Simulation summary

Within PBEsol+DMFT, Sc4CoCu3 (space group P4/mmm) (-3.6% biaxial strain in the (001) plane, other dimensions held) is found to have a maximum long-time d-shell magnetic moment in the paramagnetic phase of 0.232 Bohr magnetons, a largest equal-time local magnetic moment of any d shell of 1.395 Bohr magnetons and a quasiparticle mass renormalization of 1.149. Within HSE06, FeCoPd4Ni5 (space group Cm) (-1.5% biaxial strain in the (001) plane) is found to have a net magnetic moment μ of 1.0 μB/atom. Experimentally, unstrained Ni (Fm-3m) has a band gap of 0 eV (a metal, no gap). Ni (nickel) (space group Fm3̄m, no. 225) (+0.75% uniaxial strain along [111]) was studied in r2SCAN, where its computed band gap equals 0.0 eV. Within BLYP, Mn2Cd5Ga (space group Pbam) is found to have a DOS within ~0.4 eV of EF of 0.547 states/eV per atom, a spin polarisation of the electronic states near the Fermi level of -37.88 % and a highest spin moment of any atom of 3.662 Bohr magnetons. Within MACE-MPA-0 (machine-learned potential), PdPtMnTe₆ (space group P312, no. 149) is found to have a GH of 15.94 GPa, an aggregate Young's modulus Y (VRH) of 42.28 GPa, a stiffness matrix element C11 of 90.99 GPa, a stiffness matrix element C12 of 37.28 GPa, a stiffness matrix element C13 of 27.64 GPa and a stiffness matrix element C33 of 38.62 GPa. Within PBEsol, Pd₃Au₂Ga₂ (space group C2/m, no. 12) (-2% uniaxial strain along [001]) (remark: doubtful: the cells may differ in a second way, such as a distortion that only some of them made, so their differences needn't come from the stated change) is found to have a DOS within ~0.2 eV of EF of 0.349 states/eV per atom, an energy relative to the unstrained structure of -1.377 meV per atom and a tension-positive uniaxial stress of 0.044 GPa. Within PBEsol, Mn2Fe2PtNi3 (space group I4mm) is found to have an atomic volume of 11 Å³/atom. CrMoP2 (space group P-6m2) (P-6m2 order with 6% unlike pairs) was studied in r2SCAN, where its formation energy equals -0.5 eV/atom.